According to PBE0@PBE, CsCdAs$_{3}$O$_{6}$ [R3] has a calculated minimum direct band gap of 4.709 eV.

According to DFT (PBE), BaSr$_{2}$Ti$_{2}$SnO$_{9}$ [P3m1] (biaxially strained by +2% in the (11$\bar{2}$0) plane) has a calculated minimum direct band gap of 2.609 eV.

At the HSE06@PBE level, HfO2 [P42/nmc] (+0.75% biaxial strain in the (001) plane) shows a calculated minimum direct band gap of 6.529 eV. As measured, unstrained HfO2 (phase not stated) has a smallest direct gap of 5.9 eV.

At the r2SCAN meta-GGA level, Na$_{6}$PBi [P$\bar{6}$m2] (biaxially strained by +2.25% in the (0001) plane) shows a calculated minimum direct band gap of 0.355 eV.

At the LAK level, YAl$_{3}$N$_{4}$ [Pm$\bar{3}$m] shows a calculated minimum direct band gap of 2.251 eV.

At the GW (G0W0 from PBE) level, fluorite-type magnesium difluoride shows a calculated minimum direct band gap of 11.05 eV. When MgF2 (P42/mnm) is measured, the band gap is 12.0 eV.

According to HSE06 hybrid DFT, ScCu$_{2}$GaO$_{4}$ [P$\bar{3}$m1] (uniaxial strain ∥ [0001]: -1.6%) has a calculated minimum direct band gap of 3.688 eV.

According to PBE0@PBE, chalcopyrite NaPN$_{2}$ (biaxially strained by -0.8% in the (001) plane) has a calculated minimum direct band gap of 7.043 eV.

At the LDA (VWN) level, ReSSe [P$\bar{1}$] shows a calculated minimum direct band gap of 1.160 eV. In the lab, ReSSe (alloy, P-1) shows an optical gap of 1.39 eV (exciton peak in optical absorption).

According to GLLB-SC, ordered Sn$_{0.5}$Si$_{0.5}$Se$_{2}$ [I$\bar{4}$] has a calculated minimum direct band gap of 2.962 eV.

According to GLLB-SC, NaSbTe2 [R-3m] (+1.2% uniaxial strain along [0001]) has a calculated minimum direct band gap of 1.768 eV. Measurements on unstrained NaSbTe2 (alloy, Fm-3m) find a band gap of 0.47 eV.

At the PBE+D3(BJ) level, CdZn$_{2}$S$_{2}$Se [P3m1] (biaxially strained by +1.2% in the (0001) plane) shows a calculated minimum direct band gap of 0.984 eV.

According to DFT (PBE), LiBaLaHf3O9 [P3m1] has a calculated minimum direct band gap of 3.636 eV.

At the HSE06 hybrid DFT level, 3R-silver indium oxide shows a calculated minimum direct band gap of 2.523 eV. When AgInO2 (R-3m) is measured, the smallest direct gap is 3.0 eV (3-layer polytype, powder, diffuse reflectance).

According to HSE06 hybrid DFT, Ba$_{3}$ZrTi$_{2}$O$_{9}$ [Pmm2] (under uniaxial strain of +2% in the [001] direction, other dimensions fixed) has a calculated minimum direct band gap of 4.121 eV.

At the HSE06 hybrid DFT level, AlB$_{3}$N$_{4}$ [P$\bar{6}$m2] (P = 6 GPa) shows a calculated minimum direct band gap of 3.251 eV.

At the HSE06@PBE level, ordered BaHf$_{0.5}$Zr$_{0.5}$O$_{3}$ [P4/mmm] (under biaxial strain of -2.4% in the (110) plane, other dimensions fixed) shows a calculated minimum direct band gap of 5.323 eV.

According to mBJ, Sr2BiTaO6 [Pmm2] has a calculated minimum direct band gap of 3.139 eV.

At the RPBE+D3 level, CdPTe$_{3}$ [C2/m] shows a calculated minimum direct band gap of 0.561 eV.

At the GW (G0W0 from PBE) level, rock-salt CsH [Fm-3m] shows a calculated minimum direct band gap of 4.224 eV. In experiments on it, the band gap is 4.4 eV (at zero pressure).

At the HSE06 hybrid DFT level, YbMg$_{2}$Bi$_{2}$ [P$\bar{3}$m1] (biaxially strained by -2.4% in the (0001) plane) (remark: 4f levels left out) shows a calculated minimum direct band gap of 1.078 eV. Experimentally, unstrained YbMg2Bi2 (P-3m1) has a band gap of 0.3 eV (powder, thermal gap from Arrhenius fit of intrinsic resistivity).

According to HSE06+D3(BJ), CuAu-I-type GaAs$_{0.5}$Sb$_{0.5}$ has a calculated minimum direct band gap of 0.692 eV. Measurements on GaAs0.5Sb0.5 (alloy, F-43m) find a band gap of 0.81 eV.

According to GW (G0W0 from PBE), TiSn$_{2}$S$_{4}$Se$_{2}$ [P$\bar{3}$m1] (remark: doubtful: the step to a band edge, which was taken from another method's bands, may not hold here) has a calculated minimum direct band gap of 1.487 eV.

At the DFT (PBEsol) level, ordered Sc$_{0.25}$In$_{0.5}$Ga$_{0.25}$N [P3m1] (biaxially strained by +2.4% in the (0001) plane) shows a calculated minimum direct band gap of 0.750 eV.